Computed values

We ran MACE-MPA-0 (machine-learned potential) on Co3 Cr2 Fe3 Mn3 Si5 (R3m) and found that its atomic volume is 10.9 Å^3/atom.
When Mo2 Ta1 Ti2 W1 (P4/mmm) is calculated with r2SCAN, the atomic volume is 16.1 Å^3/atom.
When Co4 Ge1 Ni3 Ru1 Si3 (Pm) is calculated with r2SCAN, the atomic volume is 11.2 Å^3/atom.
We ran MACE-MPA-0 (machine-learned potential) on Ba1 In1 Mg1 Sr1 (F4̄3m) and found that its atomic volume is 36.9 Å^3/atom.
We ran PET-OMat-S (machine-learned potential) on Mg5 Pb3 S4 Se2 Te2 (I4mm) and found that its atomic volume is 24.8 Å^3/atom.
When Hf2 Ru1 Ti1 (P4/mmm) is calculated with BEEF-vdW, the atomic volume is 18.5 Å^3/atom.
We ran HSE06 on Bi1 Sc1 Se3 (P2₁/m) and found that its atomic volume is 28.7 Å^3/atom.
We ran PBEsol on Co1 Ni3 Ti8 (C2/m) (remark: doubtful: it relaxed to a cell whose proportions differ from the given one's by over 8%) and found that its atomic volume is 14.0 Å^3/atom.
We ran r2SCAN on Al4 Ta2 Zr1 (I4/mmm) and found that its atomic volume is 17.4 Å^3/atom.
We ran HSE06 on H4 Li4 O1 S3 (Pm) and found that its atomic volume is 13.4 Å^3/atom.
When As4 Cu1 Ge3 (Pmn2₁) is calculated with LDA, the atomic volume is 21.8 Å^3/atom.
We ran PBEsol on Br4 Hg1 In1 Pb1 Tl1 (Cm) and found that its atomic volume is 31.6 Å^3/atom.
When As2 Ga4 N1 P1 (I4̄2m) is calculated with PBEsol, the atomic volume is 18.6 Å^3/atom.
Experimentally, NiTi (P21/m) has a volume of 13.73 Å³/atom (diffraction). We ran PBEsol on B19′ NiTi (remark: doubtful: it relaxed to a cell whose proportions differ from the given one's by over 8%) and found that its atomic volume is 13.3 Å^3/atom.
When As1 Ba1 La1 (Fmmm) is calculated with r2SCAN+SOC, the atomic volume is 33.6 Å^3/atom.
We ran rev-vdW-DF2 on Ca1 Cl1 S1 (C2/m) and found that its atomic volume is 23.2 Å^3/atom.